Simulation summary

| Crystal | Symmetry | Case | expt. | Functional | Remark | Result |
|---|---|---|---|---|---|---|
| BaSrLiRuO₆ | F-43m, no. 216 | - | - | MACE-MPA-0 (machine-learned potential) | - | mean atomic volume 13.1 A^3/atom |
| MgCo₂Pd₉ | I4/mmm, no. 139 | - | - | PET-OMat-S (machine-learned potential) | without LO-TO splitting | maximum zone-center phonon frequency (no LO-TO splitting) 266 cm⁻¹ |
| HfO₃ | Cmcm, no. 63 | under biaxial strain of -1% in the (010) plane | - | rev-vdW-DF2 | - | lowest photon energy hν with α ≥ 10 μm⁻¹ 5.501 eV; 589 nm reflectivity 12.97 %; real part of the complex refractive index at 589 nm 2.126; extinction coefficient at 589 nm 0.000; real part of the complex refractive index at 193 nm 3.038; extinction coefficient at 193 nm 0.437 |
| Na₄HgP₂ | R-3m, no. 166 | - | - | MACE-MPA-0 (machine-learned potential) | - | formation energy -0.36 eV atom⁻¹ |
| FeCo₂Pb | Fm-3m, no. 225 | - | - | BEEF-vdW | - | C12 110.7 GPa; C44 58.03 GPa; maximum local spin moment 3.000 μB; Voigt-Reuss-Hill Poisson ratio ν_VRH 0.352; longitudinal sound speed in the polycrystalline material 4.117 km s⁻¹; polycrystalline shear wave velocity 1.969 km s⁻¹ |
| RhIn₃ | P4₂/mnm, no. 136 | under 4 GPa | - | DFT (PBEsol) | - | mean atomic volume 20.9 A^3/atom |
| AgHgSI | Pmma, no. 51 | - | - | WC | - | calculated smallest direct gap 1.196 eV |
| TiNb₂WCo₂ | I4mm, no. 107 | under biaxial strain of +1.5% in the (001) plane | - | HISS | - | mean atomic volume 14.9 A^3/atom |
| Nb3SnGe5 | C2 | - | - | hybrid DFT (HSE06) | - | density of states within about 0.2 eV of the Fermi energy 0.344 states/eV per atom |
| K₂AcBiTe₄ | P2/m, no. 10 | - | - | DFT (r2SCAN) | - | harmonic mean of the directional hole effective masses 0.685 m0 |
| Ag₃AsSe₃ | R3c, no. 161 | under biaxial strain of -0.75% in the (0001) plane | unstrained Ag3AsSe3 (R3c): volume = 23.06 Å³/atom (diffraction) | DFT (PBEsol) | - | mean atomic volume 22.2 A^3/atom |
| RuCo₇ | P-6m2, no. 187 | - | - | SevenNet-l3i5 (machine-learned potential) | - | bulk modulus B 180 GPa |